Computed values

Zr2Ti4NbN7 (space group R-3m), +0.5% biaxial strain in the (0001) plane | PET-OMAD-S (machine-learned potential) | energy difference ΔE with respect to the unstrained lattice: 0.557 meV per atom | average in-plane stress (tensile positive): 1.741 GPa
trigonal PbSiP2 (space group P3m1, trigonal) | PBE0@PBE | calculated energy gap: 1.29 eV
trigonal ordered Mg2Ge0.5Si0.5O4 (space group P3m1, trigonal) | rigid-ion Morse (force field) | atomic volume: 11.1 Å³ per atom
rhombohedral CoHfO3 (space group R-3, rhombohedral) | PET-OMat-S (machine-learned potential) | atomic volume: 11.7 Å³ per atom
K3Cl2Br (space group P-3m1), +2% biaxial strain in the (0001) plane, other dimensions held | SCAN | harmonic mean of the directional hole effective masses: 1.512 m₀
orthorhombic Ba2PbSb2 (space group Cmc2_1, orthorhombic) | PET-OMat-S (machine-learned potential) | atomic volume: 40.7 Å³ per atom
orthorhombic HfTa3Si4 (space group Pmma, orthorhombic), at a pressure of 1.5 GPa | LDA | a-axis length: 3.542 Å | b: 7.516 Å | cell length c: 9.300 Å | crystal density: 11.18 g/cm³ | mean nearest-neighbour distance: 2.578 Å | d_min(Hf–first shell): 2.620 Å
TiSeTe, nanosheet, +1% uniaxial strain along the shortest lattice vector | PBE | electronic density of states near the Fermi level (within about 0.2 eV): 0.415 states/eV per atom | energy difference ΔE with respect to the unstrained lattice: 0.417 meV per atom | uniaxial membrane stress (negative in compression): 0.482 N/m
orthorhombic HfWTi2O8 (space group Pmmm, orthorhombic), biaxial ε∥ = +2.4%, (001) plane | PBEsol | atomic volume: 11.6 Å³ per atom
orthorhombic CO2 (carbon dioxide) (space group C222_1, orthorhombic) | PBE (remark: doubtful) | harmonic mean of the directional hole effective masses: 2.418 m₀
monoclinic MgSiO3 (magnesium metasilicate) (space group C2/m, monoclinic) | LDA | a-axis length: 12.32 Å | b: 2.883 Å | cell length c: 5.569 Å | crystal density: 3.431 g/cm³ | mean nearest-neighbour distance: 1.694 Å | interaxial angle β in the conventional cell: 100.7 degrees; vs measured: MgSiO3 (enstatite, orthorhombic, Pbca): density = 3.2 g/cm³
NiAs-type niobium(II) sulfide (space group P6_3/mmc, hexagonal) | r2SCAN | ΔHf: -1.08 eV atom⁻¹
trigonal HfSnNbS6 (space group P3m1, trigonal) | PBE+D3(BJ) | electronic density of states near the Fermi level (within about 0.2 eV): 0.274 states/eV per atom
orthorhombic ordered Sn0.2Si0.3Ge0.5 (space group Imm2, orthorhombic) | r2SCAN (remark: doubtful) | me*: 0.25 m₀
orthorhombic BiSbN2Cl2 (space group Cmmm, orthorhombic) | SCAN (remark: doubtful) | electronic density of states near the Fermi level (within about 0.2 eV): 0.242 states/eV per atom
hexagonal RhCo (space group P-6m2, hexagonal), (0001)-plane biaxial strain: +3%, cell clamped out of plane | PBEsol | net spin moment: 1.26 μB/atom
trigonal ordered Hg0.5Zn0.5Se (space group P3m1, trigonal) | PBE | atomic volume: 27.1 Å³ per atom
Hg2SeTe (space group P3m1), +3% uniaxial strain along [11-20] | rev-vdW-DF2 (remark: without LO-TO splitting) | ω_max(Γ): 152 cm^-1
tetragonal Pb2NiN2 (space group I4/mmm, tetragonal) | PBE | electronic density of states near the Fermi level (within about 0.2 eV): 0.736 states/eV per atom
MoTe2 (molybdenum(IV) telluride), nanosheet, ε_biax = +0.5% in plane | PBE | me*: 0.54 m₀
tetragonal Cd6ZnS7 (space group I-4m2, tetragonal) | LDA | harmonic mean of the directional hole effective masses: 0.268 m₀
In2O3 (space group P3121), -1% biaxial strain in the (11-20) plane | r2SCAN | atomic volume: 12.1 Å³ per atom; vs measured: unstrained In2O3 (R-3c): volume = 12.61 Å³/atom (diffraction)
wurtzite tin monocarbide, (0001)-plane biaxial strain: +1.5%, cell clamped out of plane | optB88-vdW | calculated energy gap: 0.48 eV
trigonal Ge2Sb2O5 (space group P-3m1, trigonal) | PBEsol (remark: doubtful: it includes the strain energy of another functional's geometry) | ΔHf: -0.78 eV atom⁻¹